Calculated properties

When a nanosheet of VTe₂ is calculated with DFT (LDA), the D(E) averaged from about 0.2 eV below to about 0.2 eV above EF is 0.865 states/eV per atom, the electron spin polarization in an energy window around EF is -12.95 % and the maximum site-projected spin moment is 0.250 Bohr magnetons. When ZrIr₂ (Fd3̄m, cubic) is calculated with DFT-r2SCAN (remark: doubtful: it includes the strain energy of another functional's geometry), the formation enthalpy is -0.75 eV/atom. When tetragonal perovskite PbTiO₃ is calculated with DFT-HSE06, the calculated bandgap energy is 3.23 eV. When NbWRe (Cmmm, orthorhombic) (superlattice with 1/1 periodicity) is calculated with MACE-MPA-0 (machine-learned potential), the volume is 16.3 A^3/atom. When NaAgO (Pmmm, orthorhombic) (superlattice with 1/1 periodicity) is calculated with MACE-MPA-0+D3(BJ) (machine-learned potential), the formation enthalpy is -0.84 eV/atom. We ran DFT-r2SCAN on rutile WO₂ (P4₂/mnm, tetragonal) and found that its calculated bandgap energy is 0.00 eV. When HfSiO4 (Cmmm) is calculated with AM05, the directional harmonic mean hole mass ⟨1/mh*⟩⁻¹ is 1.673 m0. We ran DFT-PBEsol on In3AlP4 (Cm) and found that its directional harmonic mean hole mass ⟨1/mh*⟩⁻¹ is 0.199 m0. We ran DFT-PBEsol on LaYO3 (P3m1) (1 + 1 superlattice) and found that its highest Γ-point phonon frequency of the simulation cell is 492.2 cm⁻¹. When MgCdTe₂ (P4̄m2, tetragonal) is calculated with mBJ, the directional harmonic mean hole mass ⟨1/mh*⟩⁻¹ is 0.421 m0. We ran MEAM (force field) on NiFe₂Co (P6̄m2, hexagonal) and found that its bulk modulus B0 is 194 GPa. When Sr₂BiTaO₆ (Amm2, orthorhombic) is calculated with DFT-r2SCAN (remark: doubtful), the effective mass of electrons is 0.88 m0. We ran EAM (force field) on CoPtCu2 (P4mm) and found that its bulk modulus B0 is 150 GPa. We ran PBEsol0 on Cd₂PCl (P3m1, trigonal) and found that its calculated bandgap energy is 0.00 eV. When a nanosheet of SbBiSeTe₂ (bilayer, 0° twist, Te atop Se) is calculated with r2SCAN+rVV10 (remark: doubtful), the electron affinity (EA) is 4.44 eV. We ran MS2 on V4C2AsP (P-6m2) (1 + 1 superlattice) and found that its D(E) averaged from about 0.4 eV below to about 0.4 eV above EF is 0.489 states/eV per atom. We ran PET-OMat-S+D3(BJ) (machine-learned potential) on Zn₂PI (P3m1, trigonal) and found that its formation enthalpy is -0.34 eV/atom. We ran DFT (LDA) on a sheet of WS2 (two layers, parallel, S over S) and found that its electron affinity (EA) is 4.08 eV. We ran DFT (LDA) on full-Heusler TiCo₂Sn and found that its net magnetic moment μ is 0.41 μ_B/atom. Experiment gives it a saturation moment per atom of 0.482 μB (L2_1). We ran HSE06@PBE on a sheet of Al2TeSe (two layers, parallel, Se over Al) and found that its calculated minimum direct band gap is 2.501 eV. We ran LDA (VWN) on a sheet of IrO2 (two layers, parallel, O over a deeper O) and found that its calculated bandgap energy is 0.00 eV. We ran PET-OMat-S (machine-learned potential) on Nb4CN2 (I-4m2) and found that its G_VRH is 132.6 GPa, its VRH Young's modulus is 337.9 GPa, its C11 is 533.2 GPa, its C12 is 105.5 GPa, its C13 is 124.2 GPa and its C33 is 469.2 GPa. When CaCl2-type CaBr₂ is calculated with MACE-MPA-0+D3(BJ) (machine-learned potential), the volume is 31.8 A^3/atom. Experiment gives it a volume of 32.74 Å³/atom (diffraction). We ran rSCAN on K₂PtC₂ (P3̄m1, trigonal) and found that its effective mass of electrons is 0.25 m0. We ran DFT-HSE06 on a nanosheet of BiSbSe₂Te (bilayer, 0° twist, Se atop Bi) and found that its calculated bandgap energy is 1.17 eV. We ran DFT (LDA) on CdZn₃SeSTe₂ (P3m1, trigonal) (superlattice with 1/1 periodicity) and found that its formation enthalpy is -0.46 eV/atom. We ran MACE-MPA-0 (machine-learned potential) on Al2B2N2AsP (P3m1) (3 + 3 superlattice) and found that its formation enthalpy is -0.64 eV/atom. We ran HSE06@PBE on a nanosheet of InS (180°-twisted bilayer, S-on-In stacking) and found that its electron affinity (EA) is 4.43 eV. We ran DFT (LDA) on a nanosheet of Bi₂Se₃ (parallel bilayer, Se-on-Se stacking) and found that its electron affinity (EA) is 5.18 eV. We ran DFT-PBE on AlGaSb₂ (P4̄m2, tetragonal) and found that its volume is 30.1 A^3/atom. When HfZnCd (Imma, orthorhombic) (superlattice with 1/1 periodicity) is calculated with DFT-PBE (remark: doubtful: the average over energy may be far from the value at the Fermi level itself, and can even change the other way), the D(E) averaged from about 0.4 eV below to about 0.4 eV above EF is 0.913 states/eV per atom. When Zr₂SO (P6̄m2, hexagonal) is calculated with DFT-PBEsol, the unit-cell parameter a is 3.206 Å, the lattice parameter c is 6.541 Å, the theoretical density is 6.575 g cm⁻³, the mean nearest-neighbour distance is 2.433 Å and the mean nearest-neighbour (NN) distance of zirconium for a coordination number of 6 is 2.471 Å.